Formula & Space group & System & Method & Remark & Result & measured \\
\hline
BeCd4Se3Te2 & Imm2 & at 1 GPa & DD-RSH-CAM & - & theoretical energy gap 1.75 eV & - \\
Cs$_2$MgCdBr$_6$ & #225 & - & r2SCAN & - & minimum optical phonon frequency ω$_{min}$ at the Γ point (imaginary modes negative) 21.44 1/cm & - \\
SrCaPt$_2$Ga$_4$ & #38 & - & r2SCAN & - & ΔH$_f$ -0.82 eV per atom & - \\
Sr$_2$Ir & #225 & - & LAK & - & electronic density of states near the Fermi level (within about 0.4 eV) 0.669 states/eV per atom & - \\
ZnSnSSe & R-3m & - & LDA & - & electronic density of states near the Fermi level (within about 0.2 eV) 0.119 states/eV per atom & - \\
In$_4$AlAs$_4$Sb & #160 & - & LDA & - & volume 27.7 Å3/atom & - \\
As2OSe2 & C2/m & - & HSE06+D3(BJ) & - & theoretical energy gap 1.68 eV & - \\
NaHgSbS$_4$ & #82 & - & PBEsol & without LO-TO splitting & top zone-centre optical mode 366 1/cm & - \\
YNbO$_4$ (yttrium orthoniobate) & #141 & - & PBEsol & - & bulk modulus B$_0$ 135 GPa & - \\
beta-tungsten monoboride & #63 & - & HSE06 & - & volume 10.3 Å3/atom & WB (I41/amd): volume = 10.27 Å³/atom (diffraction) \\
WNi$_4$ & #139 & lattice fixed to that of WRh$_4$ & MACE-MPA-0 (machine-learned potential) & - & minimum optical phonon frequency ω$_{min}$ at the Γ point (imaginary modes negative) 42.47 1/cm & - \\
ZrTiTe$_4$ & #10 & [001] axis strained uniaxially by -3% & LDA & without LO-TO splitting & top zone-centre optical mode 255 1/cm & - \\
ScSbSe & P4/nmm & - & HSE06 & - & electronic density of states near the Fermi level (within about 0.2 eV) 0.356 states/eV per atom & - \\
HgAlSBr & #156 & - & r2SCAN & - & average ε$_∞$ 4.759; n$_∞$ (orientational average) 2.182 & - \\
La$_2$AgIn$_3$ & #156 & - & SCAN+rVV10 & - & ΔH$_f$ -0.70 eV per atom & - \\
Ga$_2$S$_2$Se & #9 & ε$_{biax}$ = -1% in the (001) plane & r2SCAN & without LO-TO splitting & top zone-centre optical mode 400 1/cm & - \\